Computed values

| Crystal | Space group | System | experimental value | Method | Remark | Result |
|---|---|---|---|---|---|---|
| heazlewoodite (Ni₃S₂) | - | - | - | DFT (PBE) | - | DOS within ~0.2 eV of EF 0.424 states/eV per atom |
| Sn₂CuAg | P3m1, no. 156 | - | - | r2SCAN+SOC | - | DOS within ~0.2 eV of EF 0.430 states/eV per atom |
| Al₂Au | Fm3̄m, no. 225 | in the unit cell of AuIn₂ | - | DFT (PBEsol) | - | DOS within ~0.2 eV of EF 0.377 states/eV per atom; mean magnitude of the group velocity on the Fermi surface 9.947 10⁵ m/s |
| MgCu2-type W₂Zr | - | biaxially strained by -1% in the (110) plane | - | DFT (PBEsol) | - | DOS within ~0.2 eV of EF 0.458 states/eV per atom; orientationally averaged unscreened plasma frequency 4.764 eV; mean ρ0 × λ over crystal directions 14.14 10⁻¹⁶ Ω m²; total energy per atom referenced to zero strain 4.109 meV atom⁻¹; mean in-plane stress σ∥ (positive = tensile) -3.668 GPa |
| hexagonal HfB₂ | - | uniaxially strained by -2.4% along [0001] | - | LDA (VWN) | - | DOS within ~0.2 eV of EF 0.106 states/eV per atom |
| Al₃Ni | P6̄m2, no. 187 | - | - | DFT (PBEsol) | - | DOS within ~0.2 eV of EF 0.418 states/eV per atom; orientationally averaged unscreened plasma frequency 6.375 eV; ab-plane unscreened plasma frequency 6.441 eV; Drude plasma energy ħω_p along the c axis 6.240 eV; mean ρ0 × λ over crystal directions 9.792 10⁻¹⁶ Ω m²; product of resistivity and electron mean free path in the ab plane 9.744 10⁻¹⁶ Ω m² |
| Nb₂SC MAX phase | - | - | - | DFT (PBE) | - | DOS within ~0.2 eV of EF 0.428 states/eV per atom |
| Heusler SnPd₂Lu | - | - | - | revTPSS | - | DOS within ~0.2 eV of EF 0.428 states/eV per atom; mean magnitude of the group velocity on the Fermi surface 5.756 10⁵ m/s |
| Au5Sn | R32 | - | - | DFT (PBEsol) | - | DOS within ~0.2 eV of EF 0.271 states/eV per atom; orientationally averaged unscreened plasma frequency 6.266 eV; ab-plane unscreened plasma frequency 6.582 eV; Drude plasma energy ħω_p along the c axis 5.580 eV; mean ρ0 × λ over crystal directions 12.50 10⁻¹⁶ Ω m²; product of resistivity and electron mean free path in the ab plane 11.13 10⁻¹⁶ Ω m² |
| CdAg | Pm3̄m, no. 221 | uniaxially strained by -1.2% along [111] | - | MS2 | - | DOS within ~0.2 eV of EF 0.250 states/eV per atom; mean magnitude of the group velocity on the Fermi surface 15.36 10⁵ m/s |
| NbSiC2 | R3m | - | - | DFT (r2SCAN) | - | DOS within ~0.2 eV of EF 0.440 states/eV per atom; mean magnitude of the group velocity on the Fermi surface 3.437 10⁵ m/s; orientationally averaged unscreened plasma frequency 3.749 eV; ab-plane unscreened plasma frequency 3.792 eV; Drude plasma energy ħω_p along the c axis 3.661 eV; mean ρ0 × λ over crystal directions 14.55 10⁻¹⁶ Ω m² |
| CaF2-type NiSi₂ | - | uniaxially strained by -2.25% along [001] | unstrained NiSi2 (Fm-3m): plasma energy = 4.6 eV (Drude fit to optical constants); unstrained NiSi2 (Fm-3m): plasma energy = 4.6 eV | DFT (PBEsol) | - | DOS within ~0.2 eV of EF 0.293 states/eV per atom; mean magnitude of the group velocity on the Fermi surface 6.505 10⁵ m/s; orientationally averaged unscreened plasma frequency 5.468 eV; ab-plane unscreened plasma frequency 5.559 eV; Drude plasma energy ħω_p along the c axis 5.280 eV; mean ρ0 × λ over crystal directions 13.14 10⁻¹⁶ Ω m² |
| TaC₂ | P6/mmm, no. 191 | - | - | TPSS | - | DOS within ~0.2 eV of EF 0.436 states/eV per atom; mean magnitude of the group velocity on the Fermi surface 7.852 10⁵ m/s |
| AuIn2 | Fm-3m | -1% uniaxial strain along [001] | - | DFT (r2SCAN) | - | DOS within ~0.2 eV of EF 0.329 states/eV per atom; mean magnitude of the group velocity on the Fermi surface 12.12 10⁵ m/s; total energy per atom referenced to zero strain 0.030 meV atom⁻¹; uniaxial stress (+ tensile, − compressive) -0.277 GPa |
| hcp Y | - | - | - | PBE+rVV10L | - | DOS within ~0.2 eV of EF 1.968 states/eV per atom; mean magnitude of the group velocity on the Fermi surface 2.586 10⁵ m/s; orientationally averaged unscreened plasma frequency 3.994 eV; ab-plane unscreened plasma frequency 3.346 eV; Drude plasma energy ħω_p along the c axis 5.045 eV; mean ρ0 × λ over crystal directions 10.31 10⁻¹⁶ Ω m² |
| CuAl | P6₃/mmc, no. 194 | in the unit cell of SnCu | - | DFT (PBEsol) | - | DOS within ~0.2 eV of EF 0.503 states/eV per atom; mean magnitude of the group velocity on the Fermi surface 9.149 10⁵ m/s |
| Ru3Al | Fm-3m | on the lattice of Cu3Al | - | vdW-DF-C09 | - | DOS within ~0.2 eV of EF 1.031 states/eV per atom; mean magnitude of the group velocity on the Fermi surface 2.094 10⁵ m/s; highest spin moment of any atom 0.000 Bohr magnetons |
| AlB2-type ZrB2 | P6/mmm | - | - | DFT (r2SCAN) | - | DOS within ~0.2 eV of EF 0.100 states/eV per atom; orientationally averaged unscreened plasma frequency 4.557 eV; ab-plane unscreened plasma frequency 4.618 eV; Drude plasma energy ħω_p along the c axis 4.431 eV; mean ρ0 × λ over crystal directions 22.73 10⁻¹⁶ Ω m²; product of resistivity and electron mean free path in the ab plane 22.15 10⁻¹⁶ Ω m² |
| Au | - | pressure: 4.5 GPa | - | DFT (PBE) | - | DOS within ~0.2 eV of EF 0.289 states/eV per atom; mean magnitude of the group velocity on the Fermi surface 13.22 10⁵ m/s |
| Cu₂AgRh | P4/mmm, no. 123 | - | - | DFT (PBE) | - | DOS within ~0.2 eV of EF 0.602 states/eV per atom; mean magnitude of the group velocity on the Fermi surface 4.583 10⁵ m/s |
| 211 MAX phase AlTi₂C | - | pressure: 15 GPa | - | DFT (LDA) | - | DOS within ~0.2 eV of EF 0.331 states/eV per atom |
| ZrS | P4/nmm, no. 129 | [100]–[001] shear strain: +4.5% | - | DFT (PBE) | doubtful: the cells may differ in a second way, such as a distortion that only some of them made, so their differences needn't come from the stated change | DOS within ~0.2 eV of EF 0.545 states/eV per atom; mean magnitude of the group velocity on the Fermi surface 4.493 10⁵ m/s; total energy per atom referenced to zero strain -0.142 meV atom⁻¹; shear stress component 1.191 GPa |
| Co₂RuNb | P4/mmm, no. 123 | - | - | DFT (PBEsol) | - | DOS within ~0.2 eV of EF 1.022 states/eV per atom; mean magnitude of the group velocity on the Fermi surface 3.354 10⁵ m/s; VRH shear modulus G 136.7 GPa; polycrystalline Young's modulus (Hill) 351.3 GPa; elastic stiffness constant C11 388.9 GPa; elastic stiffness constant C12 238.5 GPa |
| CaF2-type CoSi₂ | - | uniaxially strained by +1.5% along [001] | - | PBE+rVV10L | - | DOS within ~0.2 eV of EF 0.351 states/eV per atom; mean magnitude of the group velocity on the Fermi surface 7.327 10⁵ m/s; total energy per atom referenced to zero strain 1.026 meV atom⁻¹; uniaxial stress (+ tensile, − compressive) 1.774 GPa |
| NiRuZrSi₂ | I4̄m2, no. 119 | - | - | LAK | - | DOS within ~0.2 eV of EF 0.420 states/eV per atom |
| B2 ZrRu | Pm-3m | +3% biaxial strain in the (001) plane | - | DFT (PBEsol) | - | DOS within ~0.2 eV of EF 0.336 states/eV per atom; orientationally averaged unscreened plasma frequency 4.671 eV; ab-plane unscreened plasma frequency 4.624 eV; Drude plasma energy ħω_p along the c axis 4.764 eV; mean ρ0 × λ over crystal directions 16.39 10⁻¹⁶ Ω m²; product of resistivity and electron mean free path in the ab plane 16.23 10⁻¹⁶ Ω m² |
| Ga | Cmce, no. 64 | - | - | DFT (PBEsol) | - | DOS within ~0.2 eV of EF 0.219 states/eV per atom; mean magnitude of the group velocity on the Fermi surface 7.930 10⁵ m/s; orientationally averaged unscreened plasma frequency 6.335 eV; mean ρ0 × λ over crystal directions 15.04 10⁻¹⁶ Ω m² |
| L10 CuAu | P4/mmm, no. 123 | - | - | DFT (r2SCAN) | - | DOS within ~0.2 eV of EF 0.290 states/eV per atom; mean magnitude of the group velocity on the Fermi surface 11.93 10⁵ m/s |
| YB₆ | Pm3̄m, no. 221 | pressure: 2.5 GPa | - | AM05 | - | DOS within ~0.2 eV of EF 0.119 states/eV per atom |
| TiC | Fm3̄m, no. 225 | in the unit cell of ZrC | - | MS2 | - | DOS within ~0.2 eV of EF 0.152 states/eV per atom; mean magnitude of the group velocity on the Fermi surface 6.229 10⁵ m/s |
| YAu2Sn | Fm-3m | - | - | DFT (PBEsol) | - | DOS within ~0.2 eV of EF 0.319 states/eV per atom; mean magnitude of the group velocity on the Fermi surface 10.34 10⁵ m/s; VRH shear modulus G 18.34 GPa; polycrystalline Young's modulus (Hill) 51.97 GPa; elastic stiffness constant C11 111.8 GPa; elastic stiffness constant C12 100.8 GPa |
| PtCuAl3 | P3m1 | on the lattice of CoCuAl3 | - | DFT (PBE) | - | DOS within ~0.2 eV of EF 0.203 states/eV per atom |